DFT results

- Al5Ge [Cmmm]: SG4 (remark: without LO-TO splitting) highest Γ-point phonon frequency 314 cm^-1
- AlZn₃Ni₄ [I4/mmm], on the lattice of Pt4Zn3Al: SevenNet-l3i5 (machine-learned potential) (remark: without LO-TO splitting) highest Γ-point phonon frequency 213 cm^-1
- CdSiGeO5 [C2/c]: r2SCAN (remark: without LO-TO splitting) highest Γ-point phonon frequency 923 cm^-1
- WPbRaO₆ [P312]: r2SCAN (remark: without LO-TO splitting) highest Γ-point phonon frequency 764 cm^-1
- Cs2SrH4 [I4/mmm]: WC (remark: without LO-TO splitting) highest Γ-point phonon frequency 1104 cm^-1
- TlAlCu₂Se₄ [I4̄]: PET-OMAD-S (machine-learned potential) (remark: without LO-TO splitting) highest Γ-point phonon frequency 329 cm^-1
- SnAu₂Sb [R3̄m], -1.5% biaxial strain in the (11-20) plane: r2SCAN (remark: without LO-TO splitting) highest Γ-point phonon frequency 131 cm^-1
- Pt₄Ti₃ [I4/mmm], on the lattice of Ti3Cu4: PBEsol (remark: without LO-TO splitting) highest Γ-point phonon frequency 343 cm^-1
- FeAuO₂ [R3̄m]: PBEsol (remark: doubtful: it relaxed to a cell whose proportions differ from the given one's by over 8%; without LO-TO splitting) highest Γ-point phonon frequency 607 cm^-1
- SnLi₂K₂Te₄ [Fmm2]: PBEsol (remark: without LO-TO splitting) highest Γ-point phonon frequency 373 cm^-1
- Ga₄As₂PSb [I4̄]: PET-OMAD-S+D3(BJ) (machine-learned potential) (remark: without LO-TO splitting) highest Γ-point phonon frequency 349 cm^-1
- Zn₂CdMgS₄ [P4̄2m], +2% biaxial strain in the (001) plane: LDA (remark: without LO-TO splitting) highest Γ-point phonon frequency 363 cm^-1
- VAuO₃ [Cm]: PBEsol (remark: without LO-TO splitting) highest Γ-point phonon frequency 972 cm^-1
- Bi₂CaBaLi₂ [P3̄m1]: vdW-DF3-opt2 (remark: without LO-TO splitting) highest Γ-point phonon frequency 346 cm^-1
- orthorhombic SiS₂ [Ibam], -3% uniaxial strain along [100]: r2SCAN+D3(BJ) (remark: without LO-TO splitting) highest Γ-point phonon frequency 627 cm^-1 [experimental value: unstrained SiS2 (bulk chain structure of edge-sharing tetrahedra, Ibam): highest zone-centre phonon = 630 cm⁻¹ (Raman)]
- Ga₂Zn₅S₈ [I4̄m2]: PET-OMat-S (machine-learned potential) (remark: without LO-TO splitting) highest Γ-point phonon frequency 353 cm^-1
- AgCuBeGeS₄ [I4̄]: r2SCAN (remark: without LO-TO splitting) highest Γ-point phonon frequency 533 cm^-1
- HfZr2N [C2]: MACE-MPA-0 (machine-learned potential) (remark: without LO-TO splitting) highest Γ-point phonon frequency 475 cm^-1
- InAlZr₈ [P4/m]: PET-OMat-S (machine-learned potential) (remark: without LO-TO splitting) highest Γ-point phonon frequency 264 cm^-1
- MgPtO3 [Cmcm]: PBEsol (remark: without LO-TO splitting) highest Γ-point phonon frequency 700 cm^-1
- delafossite CuInO2 [R-3m]: SOGGA (remark: without LO-TO splitting) highest Γ-point phonon frequency 658 cm^-1 [experimental value: highest zone-centre phonon = 678 cm⁻¹ (3-layer polytype, powder, Raman)]
- Zn₂Cd₃Se₄Te [Cm], at 6 GPa: Stillinger-Weber (force field) (remark: without LO-TO splitting) highest Γ-point phonon frequency 335 cm^-1
- VSe₂ [Pbca], on the lattice of HfSe2: MACE-MPA-0 (machine-learned potential) (remark: without LO-TO splitting) highest Γ-point phonon frequency 202 cm^-1
- Ti3Mo2 [R-3m], -1% biaxial strain in the (0001) plane: r2SCAN (remark: without LO-TO splitting) highest Γ-point phonon frequency 251 cm^-1